cubic perovskite CsCaCl3 (Pm-3m) / r²SCAN+rVV10 / net magnetic moment μ 0.00 μB per atom
ZrSnO4 (Cmmm) / G0W0 with the Bethe-Salpeter equation (from r²SCAN) / calculated optical band gap (G0W0-BSE) 4.11 eV / lowest direct exciton energy (G0W0+BSE) 4.11 eV / calculated exciton binding energy E_b accounted for in the optical band gap 0.27 eV
CdInPS (R3m), P on S's site / r²SCAN+rVV10, against HSE06's band edges / donor CTL below the CB minimum 1.47 eV / acceptor level above the VBM 0.11 eV / deepest defect level measured from the nearest band edge 0.11 eV
Gd3Al2 (P42/mnm) / DFT (r2SCAN) / formation energy from the elements -0.41 eV per atom
SrCuP (P6_3/mmc), elements: metals / DFT (r2SCAN) (remark: another defect is cheaper) / E_form of the lowest-energy stoichiometric antisite pair 5.06 eV
Cu2B2SeS3 (C2) / hybrid DFT (HSE06) / net magnetic moment μ 0.00 μB per atom
Bi2GeO5 (Cmc2_1) / r²SCAN+D4 / formation energy from the elements -1.58 eV per atom
sanmartinite (ZnWO4) / hybrid DFT (HSE06) / volume per atom 11.1 A^3/atom [expt.: volume 11.07 Å³/atom (293 K, diffraction)]